Computed values

Within r²SCAN, a two-dimensional (2D) nanosheet of ordered In0.5Ga0.5Se [R3m] (4 monolayers) (remark: doubtful) is found to have a CBM depth below vacuum of 5.10 eV.
Within HSE06@PBE, a (110) slab of indium arsenide (InAs) (thickness of about 9 Å, with substitution of the outermost As by Sb) is found to have a CBM depth below vacuum of 3.58 eV.
The (010) surface of HfZrO4 [Pmmn] (3.6 Å film) was studied in HSE03, where its CBM depth below vacuum equals 2.14 eV.
Within PBE+D3, MgGePAs (11-20) [R3m] (8.0 Å slab) is found to have a CBM depth below vacuum of 4.54 eV.
Within HSE06@PBE, the (100) surface of InGaAlAs3 [Imm2] (10.3 Å film) is found to have a CBM depth below vacuum of 4.04 eV.
A sheet of Sb2S3 [R-3m] (2 layers) was studied in PBE+D3, where its CBM depth below vacuum equals 5.24 eV.
zinc-blende gallium arsenide (110) [F-43m] (10.1 Å slab) was studied in PBEsol+D3(BJ), where its CBM depth below vacuum equals 4.12 eV. Experimentally, it has an electron affinity of 4.07 eV (single crystal, (110) face, photoelectric threshold minus gap).
Within r2SCAN+D4, a two-dimensional (2D) nanosheet of bismuth telluroiodide (BiTeI) [P63mc] (2 monolayers) (remark: doubtful) is found to have a CBM depth below vacuum of 3.91 eV.
Within HSE06@PBE, a two-dimensional (2D) nanosheet of ordered MoS0.5Se1.5 [P21/m] (1L) (remark: doubtful) is found to have a CBM depth below vacuum of 3.24 eV.
The (11-20) surface of PbSnSSe [R3m] (12.8 Å film) was studied in GGA-PBE, where its CBM depth below vacuum equals 3.59 eV.
A two-dimensional (2D) nanosheet of AlNbAs2Br2 [Pm] (2 monolayers) was studied in optB88-vdW (remark: doubtful), where its CBM depth below vacuum equals 5.34 eV.
The (010) surface plane of demicheleite-(I) (bismuth sulfoiodide) (8.4 Å slab) was studied in r²SCAN, where its CBM depth below vacuum equals 3.88 eV. Experiment gives BiSI (Pnma) an electron affinity of 4.3 eV (film, nanostructure, UPS ionisation energy minus optical gap).